DFT results

[vdW-DF-C09] tetragonal ordered In₀.₈Ga₀.₂As in I-4: formation enthalpy = -0.22 eV/atom
[r2SCAN meta-GGA] rhombohedral RbTaCl₆ in R-3m: electron band mass = 1.82 m₀
[rev-vdW-DF2] tetragonal Zr₂GeSbTe₂ in P-4m2: volume per atom = 23.3 Å³/atom
[rev-vdW-DF2] tetragonal ordered Ba₂.₅Sr₁.₅CaZn in I4mm, I4mm configuration, 53% heteroatomic pairs (remark: doubtful: it includes the strain energy of another functional's geometry): formation enthalpy = -0.07 eV/atom
[AM05] trigonal Sn₅SiGe₆ in P3m1: volume per atom = 27.7 Å³/atom
[EAM (force field)] orthorhombic Au₂Ag₃ in Immm, [010], [100] shear strain component = +1.8%: ΔE vs. the undeformed cell = 0.848 meV atom⁻¹, shear stress τ = 0.900 GPa
[DFT (PBEsol)] trigonal Rh₂Ag in P-3m1: formation enthalpy = 0.16 eV/atom
[WC] tetragonal Hf₃GeO₈ in I-42m (remark: doubtful: it includes the strain energy of another functional's geometry): formation enthalpy = -3.21 eV/atom
[DFT (PBEsol)] hexagonal Ta₂Nb₂TiN₅ in P-6m2: electronic density of states near the Fermi level (within about 0.2 eV) = 0.309 states/eV per atom
[DFT (PBEsol)] orthorhombic Fe₃CoNi₈ in Cmmm, (001) in-plane biaxial strain of +0.5%: a-axis length = 4.938 Å, unit-cell edge length b = 14.80 Å, c = 3.492 Å, density = 9.056 g cm⁻³, average nearest-neighbour interatomic distance = 2.461 Å, min. Fe–1NN distance = 2.451 Å
[PET-OMat-S (machine-learned potential)] orthorhombic PdNi₂CuIn₂ in Cmmm: formation enthalpy = -0.03 eV/atom
[HISS] tetragonal CuAl₂ in I4/mmm (remark: doubtful: differences from other cells or methods may come from unequal k-meshes, smearings or other settings): elastic tensor component C11 = 145.9 GPa, elastic tensor component C12 = 97.84 GPa, elastic tensor component C13 = 69.86 GPa, elastic tensor component C33 = 162.3 GPa, elastic tensor component C44 = 5.88 GPa
[HSE06 hybrid DFT] Nb8Ni3Ru in C2/m: electronic density of states near the Fermi level (within about 0.4 eV) = 0.729 states/eV per atom
[optPBE-vdW] tetragonal KAlSe₂ in I4/mcm: K_0 = 26 GPa
[r2SCAN meta-GGA] rhombohedral Y₂PtPd₃ in R-3m: formation enthalpy = -0.92 eV/atom
[MACE-MPA-0 (machine-learned potential)] tetragonal AgSn₂Sb in P4/mmm: VRH shear modulus G = 11.75 GPa, VRH-averaged elastic modulus E = 32.47 GPa, Poisson's ratio from the Hill-averaged bulk and shear moduli = 0.382, polycrystalline longitudinal sound velocity = 2.936 km/s, polycrystalline transverse sound velocity = 1.285 km/s, Debye temperature from elastic wave velocities = 143.6 K
[PET-MAD-S 1.6 (machine-learned potential)] orthorhombic MoGe in Pnma: formation enthalpy = -0.01 eV/atom
[PBEsol+DMFT] CuAl₂O₄ spinel, 6 GPa: largest long-lived d-shell local moment in the paramagnetic state = 0.943 μB, maximum equal-time d-shell moment = 0.974 μB
[HLE17] monoclinic RhTeCl in C2/m, [001], [010] shear strain component = +1.2%: computed min. direct gap = 1.219 eV [expt.: unstrained RhTeCl (C2/m): band gap = 0.7 eV (295 K, transmission EELS excitation onset)]
[DFT-LDA] AlHf2NbO8 in I-4m2: harmonic mean of the directional hole effective masses = 1.945 m₀
[r2SCAN meta-GGA] Sn8Si7C in R3m: volume per atom = 25.8 Å³/atom
[r2SCAN meta-GGA] RhPt5Cu4 in P4/mmm: density = 16.17 g cm⁻³, average nearest-neighbour interatomic distance = 2.651 Å, a-axis length = 2.741 Å, c = 18.21 Å, average Rh-site bond length (12 nearest neighbors) = 2.729 Å
[r2SCAN+rVV10] trigonal Na₂IrF₆ in P-31m, (0001) in-plane biaxial strain of +1%: highest spin magnetic moment among all atomic sites = 0.601 μB
[PET-OMat-S (machine-learned potential)] PtNi8CuSn2 in P3m1: wavenumber of the lowest-lying optical phonon at the Brillouin zone centre (negative if imaginary) = 42.75 cm⁻¹